Benchmark for Pr4Mn2As5 (P-3m1)

Lattice constant c: calculated: DFT (PBE) 17.54 Å | lab: 17.403 Å (powder X-ray diffraction); 17.427 Å (single crystal, 295 K, single-crystal X-ray diffraction)
Lattice constant a: calculated: DFT (PBE) 4.257 Å | lab: 4.253 Å (single crystal, 295 K, single-crystal X-ray diffraction); 4.246 Å (powder X-ray diffraction)